compound & symmetry & experimental value & theory & result \\
\hline
Cr2 Ga1 Se4 & Fd3̄m, no. 227 & - & r2SCAN & V/N 22 A^3/atom \\
Br9 Ca1 Cd2 Cs3 & P3̄m1, no. 164 & - & r²SCAN+rVV10 & effective mass of electrons 0.30 m₀ \\
Br4 Cs2 I2 Zr1 & I4/mmm, no. 139 & - & r²SCAN+rVV10 shifted to the HSE06 gap & long-wavelength refractive index 1.98; high-frequency dielectric constant 3.94; real refractive index (589 nm) 2.08; optical anisotropy Δn in the long-wavelength limit 0.068; birefringence Δn at 589 nm 0.101; Abbe no. 12 \\
cobalt(II) metavanadate & Amm2, no. 38 & CoV2O6 (P-1): saturation moment per atom = 0.3556 μB (single crystal, in a saturating field, magnetisation) & r²SCAN+U & magnetic moment 0.0 μB/atom \\